First-principles data

Task: estimate the PBEsol result for ZrRbCsCl6 (F-43m).
Answer: volume 30 Å³/atom

Q: What does MACE-MPA-0 (machine-learned potential) give for TiWN2 (P-6m2)?
A: The volume is 10 Å³/atom.

Task: estimate the PET-MAD-S 1.6 (machine-learned potential) result for WTaCN (Cm).
Answer: volume 11 Å³/atom

Task: estimate the r2SCAN+D3(BJ) result for β-GaSe (P63/mmc).
Answer: volume 25 Å³/atom
As measured, GaSe (P63/mmc) has a volume of 24.13 Å³/atom (diffraction).

Q: What does PET-OMAD-S (machine-learned potential) give for Ba2ScTaS6 (R-3)?
A: The volume is 23 Å³/atom.

Task: estimate the MACE-MPA-0+D3(BJ) (machine-learned potential) result for RbNaS3 (Cmc21).
Answer: volume 27 Å³/atom

Q: What does SevenNet-0 (machine-learned potential) give for ordered In0.5Ga0.5As0.5Sb0.5 (Pm)?
A: The volume is 30 Å³/atom.

Task: estimate the PBEsol result for Na4GeO3 (Cc).
Answer: volume 15 Å³/atom

Task: estimate the SevenNet-0 (machine-learned potential) result for BiPd2BaAs (P4mm) (remark: doubtful: it relaxed to a cell whose proportions differ from the given one's by over 8%).
Answer: volume 26 Å³/atom

Q: What does PBE+D3(BJ) give for ordered SnZr0.5Ti0.5S4 (P2/m)?
A: The volume is 21 Å³/atom.

Task: estimate the PET-OMAD-S (machine-learned potential) result for Al2Ga2N2AsP (P2).
Answer: volume 16 Å³/atom

Q: What does PBE+rVV10L give for BiSnSbTe4 (R3m)?
A: The volume is 33 Å³/atom.

Q: What does GFN1-xTB (tight binding) give for HfSi2N4 (Pm)?
A: The volume is 13 Å³/atom.

Task: estimate the PBE result for Mo4Ti3 (C2/m).
Answer: volume 16 Å³/atom

Task: estimate the LDA result for Pb3Sn (P3m1).
Answer: volume 38 Å³/atom

Task: estimate the PBEsol result for wurtzite BeO (P63mc).
Answer: volume 7 Å³/atom
In the lab, BeO (P63mc) shows a volume of 6.90 Å³/atom (diffraction).